First-principles data

We ran DFT (LDA) on rutile iridium(IV) oxide and found that its average volume per atom is 10.2 Å³/atom. When it is measured, the volume is 10.68 Å³/atom (diffraction). When CdZn3S4 (Cm) is calculated with WC, the average volume per atom is 20.9 Å³/atom.